Computed values

In the lab, Ga4As3P (alloy, F-43m) shows a band gap of 1.72 eV (film, photoluminescence). With r2SCAN, changed by as much as spin-orbit coupling changes PBE's, we obtain for Ga4As3P [P-43m] (gap: own, wavelength: 589, thickness: 500) a bandgap calculated with spin–orbit coupling (SOC) of 1.19 eV.